Computed values

AuInSSe (space group R3m) was studied in PBEsol, where its DOS near EF (about ±0.2 eV) equals 0.457 states/eV per atom and its mean Fermi velocity ⟨vF⟩ equals 5.674 10⁵ m/s. Within PBEsol, Cs2AuAlI6 (space group P4/mmm) (remark: doubtful: the k-mesh, or the interpolation on it, may be too coarse) is found to have a DOS near EF (about ±0.2 eV) of 0.093 states/eV per atom. beta-tin Si was studied in revPBE+D3(BJ), where its DOS near EF (about ±0.2 eV) equals 0.347 states/eV per atom and its mean Fermi velocity ⟨vF⟩ equals 12.53 10⁵ m/s. Within revTPSS, InAlPSb (space group #25) (at 0.5 GPa) is found to have a DOS near EF (about ±0.2 eV) of 0.361 states/eV per atom and a mean Fermi velocity ⟨vF⟩ of 9.499 10⁵ m/s. Pt₃Fe₂Ni₅ (space group #123) was studied in WC, where its DOS near EF (about ±0.2 eV) equals 1.120 states/eV per atom, its spin polarization around the Fermi energy equals -37.31 % and its maximum local spin moment equals 2.857 μB. Ge3C (space group P2/m) (+2.4% biaxial strain in the (001) plane, other dimensions held) was studied in PBE, where its DOS near EF (about ±0.2 eV) equals 0.170 states/eV per atom, its energy relative to the unstrained structure equals 10.96 meV per atom and its avg. in-plane stress (+ = tension) equals 3.785 GPa. Within LDA, LaAg₂ (space group #191) (in the LaCu₂ lattice) is found to have a DOS near EF (about ±0.2 eV) of 0.597 states/eV per atom and a mean Fermi velocity ⟨vF⟩ of 5.638 10⁵ m/s. hcp Co (space group P63/mmc) was studied in PBE, where its DOS near EF (about ±0.2 eV) equals 0.813 states/eV per atom, its mean Fermi velocity ⟨vF⟩ equals 3.865 10⁵ m/s, its spin polarization around the Fermi energy equals -63.48 % and its maximum local spin moment equals 1.674 μB. Experiment gives Co (P63/mmc) an ordered moment of 1.71 μB (powder, for Co). Within PBEsol, CdTe (space group #119) is found to have a DOS near EF (about ±0.2 eV) of 0.351 states/eV per atom and a mean Fermi velocity ⟨vF⟩ of 10.62 10⁵ m/s. Within rSCAN, hcp Zn (space group #194) is found to have a DOS near EF (about ±0.2 eV) of 0.182 states/eV per atom. Within PBEsol, face-centered cubic Zr is found to have a DOS near EF (about ±0.2 eV) of 1.428 states/eV per atom, a mean Fermi velocity ⟨vF⟩ of 5.067 10⁵ m/s, a Drude plasma energy ħω_p averaged over directions of 6.882 eV, a ρ0λ averaged over transport directions of 5.690 10⁻¹⁶ Ω m² and an energy with respect to the hexagonal close-packed structure of 31.87 meV per atom. Within r2SCAN, Co₃PdGe₄ (space group #6) is found to have a DOS near EF (about ±0.2 eV) of 0.375 states/eV per atom. Within PBEsol, CuBiOTe (space group P4/nmm) (+2% biaxial strain in the (100) plane, other dimensions held) (remark: doubtful) is found to have a DOS near EF (about ±0.2 eV) of 0.117 states/eV per atom. NbWCrN₃ (space group #156) was studied in LDA (remark: not the ground state; doubtful), where its DOS near EF (about ±0.2 eV) equals 0.614 states/eV per atom. Within LDA, a free-standing 2D crystal of SnMoTe₄ is found to have a DOS near EF (about ±0.2 eV) of 0.567 states/eV per atom. TaTiN₂ (space group #123) ((001) in-plane biaxial strain of +2.4%) was studied in revPBE, where its DOS near EF (about ±0.2 eV) equals 0.474 states/eV per atom, its mean Fermi velocity ⟨vF⟩ equals 7.873 10⁵ m/s and its avg. in-plane stress (+ = tension) equals 14.84 GPa.